formula & space group & method & result & experiment \\
\hline
Pd3Si & Pnma & r2SCAN & a 5.864 angstrom; unit-cell parameter b 7.556 angstrom; c-axis lattice parameter 5.272 angstrom & a = 5.735, b = 7.555, c = 5.26 Å (diffraction, on the paper's own axes) \\
Ni3Sn-type Al₃La & - & HSE06+D3 & a 6.490 angstrom; c-axis lattice parameter 4.611 angstrom & a = 6.667, c = 4.616 Å (Ni3Sn type, X-ray powder diffraction) \\